1. V$_{2}$W$_{2}$Se$_{7}$Te [P3m1, no. 156], same cell size and shape as Ta$_{2}$W$_{2}$Se$_{7}$Te: r2SCAN+rVV10 magnetization M 0.2 μ_B/atom
2. Ni2GeSi [Pmc21]: DFT (PBEsol) a-axis length 3.425 Å, b-axis lattice constant 5.626 Å, unit-cell parameter c 5.178 Å, mass per unit volume 7.261 g cm⁻³, ⟨d$_{NN}$⟩ 2.292 Å
3. Cd$_{2}$HgZnS$_{4}$ [P3m1, no. 156], uniaxially strained by -1% along [11$\bar{2}$0]: HSE06@PBE computed bandgap energy 1.6 eV
4. IrO2 [P42/mnm]: vdW-DF-cx density of electronic states g(E) within roughly 0.2 eV on either side of the Fermi level 0.473 states/eV per atom
5. W$_{3}$MoO$_{12}$ [I4mm, no. 107], ε$_{biax}$ = +0.5% in the (001) plane: DFT (PBEsol) cell volume per atom 14 Å3/atom
6. vanadium(III) oxychloride, atomically thin sheet: DFT (PBEsol) density of electronic states g(E) within roughly 0.2 eV on either side of the Fermi level 0.795 states/eV per atom, spin polarization P close to the Fermi level 99.95 %, largest atomic spin magnetic moment 1.849 μ_B
7. ZrSnS$_{4}$, atomically thin sheet: DFT-LDA ionization potential 6.7 eV
8. Y3Al2BN6 [P3m1]: AM05 orientationally averaged effective hole mass (harmonic average) 2.444 mₑ
9. Zr$_{3}$TiO$_{6}$Se$_{2}$ [Pm, no. 6], at 12 GPa: SCAN orientationally averaged effective hole mass (harmonic average) 0.566 mₑ
10. Ca$_{2}$FeIn$_{2}$O$_{6}$ [C2/m, no. 12]: DFT (r2SCAN) largest atomic spin magnetic moment 3.910 μ_B
11. InAlAsSb [P3m1, no. 156]: DFT (PBE) a-axis length 4.378 Å, unit-cell parameter c 7.181 Å, mass per unit volume 4.716 g cm⁻³, ⟨d$_{NN}$⟩ 2.588 Å
12. α-Sn [Fd-3m], +1% biaxial strain in the (111) plane: DFT-LDA computed bandgap energy 0.0 eV; vs measured: unstrained Sn (α, Fd-3m): band gap 0.0 eV (300 K)
13. Cd$_{2}$ZnTe$_{3}$ [Cm, no. 8], Cm-ordered: bond-order (force field) bulk elastic modulus 41 GPa
14. ZrNbN$_{2}$ [Fd$\bar{3}$m, no. 227]: PET-MAD-S 1.6 (machine-learned potential) cell volume per atom 11 Å3/atom
15. Sc2AgAl [F-43m]: SCAN cell volume per atom 19 Å3/atom
16. MgZnSc$_{4}$O$_{8}$ [F$\bar{4}$3m, no. 216]: MACE-MPA-0+D3(BJ) (machine-learned potential) longitudinal sound velocity v$_{l}$ (polycrystalline) 8.066 km s⁻¹, v$_{t}$ (polycrystal) 4.286 km s⁻¹, θ$_{D}$ from elastic constants 622.9 K
17. hafnium ditelluride [P$\bar{3}$m1, no. 164]: SevenNet-0 (machine-learned potential) E$_{f}$ -0.8 eV per atom
18. Mn$_{6}$IrNiN$_{2}$ [P4/mmm, no. 123]: MACE-MPA-0 (machine-learned potential) bulk elastic modulus 118 GPa
19. InGaO$_{2}$ [P4mm, no. 99]: DFT-LDA cell volume per atom 15 Å3/atom
20. PbCd$_{4}$Se$_{5}$ [C2/m, no. 12]: DFT (r2SCAN) computed minimum direct band gap 1.340 eV
21. SrInGe [Pnma]: DFT (PBEsol) E$_{f}$ -0.5 eV per atom
22. CuSb4AlTe8 [C2/m], +2% uniaxial strain along [010]: DFT (r2SCAN) computed bandgap energy 0.0 eV
23. HfZr$_{2}$S$_{6}$, atomically thin sheet, uniaxial strain ε$_{yy}$ = +3%, y in-plane and ⊥ shortest lattice vector: DFT (PBEsol) a-axis length 3.603 Å, b-axis lattice constant 19.36 Å, ⟨d$_{NN}$⟩ 2.543 Å, separation of the outermost nuclei along the surface normal 2.865 Å, shortest center-to-vertex distance in the Hf coordination polyhedron 2.531 Å, maximum first-shell bond length around hafnium 2.549 Å
24. trigonal tellurium: DFT-LDA (remark: without LO-TO splitting) highest Γ-point phonon frequency 124 cm^-1; vs measured: highest zone-centre phonon 142 cm⁻¹ (crystalline tellurium, Raman scattering)
25. GaAlSb$_{2}$ [C2/m, no. 12]: DFT (PBEsol) computed bandgap energy 0.0 eV
26. MgZn$_{2}$In$_{2}$O$_{6}$ [R3m, no. 160], ε$_{biax}$ = +0.8% in the (0001) plane: DFT (PBEsol) cell volume per atom 13 Å3/atom
27. YGaAl$_{2}$N$_{4}$ [P$\bar{4}$2m, no. 111], same cell size and shape as ScGaAl$_{2}$N$_{4}$: PET-OMAD-S+D3(BJ) (machine-learned potential) (remark: without LO-TO splitting) highest Γ-point phonon frequency 743 cm^-1
28. Sr$_{2}$HfTiO$_{6}$ [P4/mmm, no. 123]: DFT (PBEsol) (remark: doubtful) orientationally averaged effective hole mass (harmonic average) 1.256 mₑ
29. gallium phosphide [R$\bar{3}$m, no. 166]: DFT (PBE) computed minimum direct band gap 1.097 eV; vs measured: GaP (F-43m): smallest direct gap 2.74 eV
30. rutile tin dioxide, +1.5% [001] uniaxial strain, lateral dimensions fixed: DFT (PBE) wavenumber of the lowest-lying optical phonon at the Brillouin zone centre (negative if imaginary) 117.9 cm^-1
31. alpha-mercuric iodide: r2SCAN+D4 computed bandgap energy 1.5 eV; vs measured: band gap 2.13 eV (tetragonal, 298 K)
32. PdSnSb$_{2}$ [R3m, no. 160]: PET-OMat-S (machine-learned potential) elastic constant C$_{44}$ 5.20 GPa, Poisson's ratio (Voigt–Reuss–Hill average) 0.431, longitudinal sound velocity v$_{l}$ (polycrystalline) 3.109 km s⁻¹, v$_{t}$ (polycrystal) 1.082 km s⁻¹, θ$_{D}$ from elastic constants 115.9 K